DFT results

When Li2ZnGe(110) surface [F-43m] (8.6 Å film) is calculated with LDA, the calculated band-gap energy is 0.00 eV.
When a nanosheet of NbSnS4 [C2/m] (2 layers) is calculated with LDA, the electron work function is 5.95 eV.
When a neutral As-site vacancy (next to 3 Ga and 1 In) in ordered In0.25Ga0.5Al0.25As [P3m1] (32-atom cell, from the pure elements) is calculated with PBE+D3(BJ) (remark: doubtful: it includes the strain energy of another functional's geometry), the defect formation enthalpy ΔHf is 2.44 eV.
When AuCu3-type ScIn3(111) surface (10.3 Å film) is calculated with PBEsol, the electron work function is 4.15 eV.
We ran HSE06 on NaLi2Cu3Cl6 [P31m] (remark: doubtful: it includes the strain energy of another functional's geometry) and found that its ΔE_mix vs. P3m1 LiCuCl2 and P3m1 NaCuCl2 is -7.194 meV atom⁻¹.
When a film, in (010) orientation, of TaW (about 9 Å thick ({110} on the underlying cubic axes), with Mo for the outermost Ta) is calculated with PBE, the electron work function is 4.56 eV.
We ran vdW-DF-C09 on InGaNSb(11-20) surface [R3m] (7.7 Å film) and found that its VBM depth below vacuum is 4.39 eV.
When the neutral Cd self-interstitial in Cd3S2Se [P3m1] (24-atom cell) is calculated with PBEsol (remark: doubtful), the total magnetic moment per cell is 0.014 μ_B.
We ran r2SCAN on TaWMoN3 [R3] (under +0.75% of biaxial strain in the (0001) plane) and found that its near-Fermi-level density of states (DOS, window half-width ≈ 0.4 eV) is 0.491 states/eV per atom.
When O substituting for N (next to 6 Sc) in Sc5AlN6 [C2/m] (1 in 12) is calculated with PBE, the calculated largest gap near EF is 0.354 eV and the calculated occupied-unoccupied gap is 0.000 eV.
We ran HSE06@PBE on CdHgZnS3(11-20) surface [P3m1] (6.1 Å film) and found that its electron affinity is 4.09 eV.
We ran PET-OMat-S (machine-learned potential) on r-TiAl2(001) surface (6.0 Å film) and found that its surface energy γ is 1.54 J/m².
When ordered Mg0.75Zn0.25O(110) surface [P4/mmm] (8.5 Å film) is calculated with HSEsol, the calculated band-gap energy is 4.03 eV.
Measurements on bulk NiB (Cmcm) find a band gap of 0 eV (metallic, no gap). When CrB-type nickel monoboride(001) surface (4.5 Å film) is calculated with PBE, the calculated band-gap energy is 0.00 eV.
Experiment gives SrIn2S4 (Fddd) a volume of 25.66 Å³/atom (diffraction). We ran PBE on strontium indium sulfide [Cccm] and found that its volume is 26.9 Å^3/atom.
We ran PBEsol on neutral antisite Si on the Ge sublattice (site 2 of 2) in Ge2Si9C [P3m1] (48-atom cell, from the pure elements) and found that its defect formation enthalpy ΔHf is -0.15 eV.